Computed values

formula, symmetry, case, theory, V/N [Å³ per atom], measured
ordered Sn0.75Ge0.25S, "Cm, #8", -, rev-vdW-DF2, 24.3, -
In, Im-3m, -, GGA-PBEsol, 25.8, In (I4/mmm): volume = 26.14 Å³/atom (diffraction)
Re1 Se1 Te1, "P-6m2, #187", -, PBE+D3(BJ), 21.6, -
CuPt-ordered In0.5Ga0.5As, -, -, r²SCAN, 25.6, -
Hf1 N3 Ti1 Zr1, "P-6m2, #187", under biaxial strain of +1% in the (0001) plane, PET-OMAD-S (machine-learned potential), 11.0, -
anatase titanium(IV) oxide, "I4_1/amd, #141", -1% [110] uniaxial strain, Buckingham (force field), 11.3, unstrained TiO2 (I41/amd): volume = 11.36 Å³/atom (diffraction)
O7 Sc3 Ta1, "C222_1, #20", under biaxial strain of +0.8% in the (010) plane, GGA-PBEsol, 11.7, -
wurtzite AlSb, P63mc, -, GGA-PBE, 30.2, AlSb (F-43m): volume = 28.86 Å³/atom (diffraction)
SnGeSTe, R3m, -1.2% biaxial strain in the (0001) plane, CHGNet 0.3.0 (machine-learned potential), 26.5, -
ordered Cd0.8Hg0.2Se, "R3m, #160", -, PW91, 30.0, -
In2 S2 Sn1 Te2, "I-4m2, #119", -, GGA-PBE, 28.3, -
N3 V1 W2, "R32, #155", "R32 ordered phase, 58% dissimilar pairs", PET-OMAD-S (machine-learned potential), 9.6, -
Ga4 Mn1, "Im-3m, #229", under biaxial strain of -1.2% in the (001) plane, PET-OMat-S (machine-learned potential), 17.4, -
B2 N1 P1, "R3m, #160", +2.4% [0001] uniaxial strain, GGA-PBEsol, 8.9, -
ordered AlTe0.5Se0.5, "R3m, #160", -, PBE+D3, 28.6, -
Co2 Mn2 N1, "Cmmm, #65", -, PET-OMat-S (machine-learned potential), 10.2, -
Ta2O5 (ditantalum pentoxide), "Cmmm, #65", -1.5% [010] uniaxial strain, SevenNet-0 (machine-learned potential), 14.1, unstrained Ta2O5 (Pmmm): volume = 12.73 Å³/atom (diffraction)
Be2 Ge1 O6 Ti1, "R3, #146", -, GGA-PBE, 9.9, -
LiSbF6 (lithium antimony hexafluoride), "R-3, #148", -, SevenNet-l3i5 (machine-learned potential), 16.2, -
CuAu-ordered In0.5Ga0.5P, -, -, r²SCAN, 22.9, -
Ge4 Ti1 V1, "F222, #22", -, GGA-PBEsol, 14.9, -
PtPdGe2, P21/m, -3% uniaxial strain along [010], GGA-PBEsol, 15.9, -
V1 Zn3, "Pm-3m, #221", under biaxial strain of -4.5% in the (001) plane, LDA, 12.3, unstrained V1 Zn3 (Pm-3m): volume = 14.24 Å³/atom (diffraction)
ordered Ba0.5Sr0.5ZrO3, "Cmmm, #65", -, SevenNet-0 (machine-learned potential), 15.0, -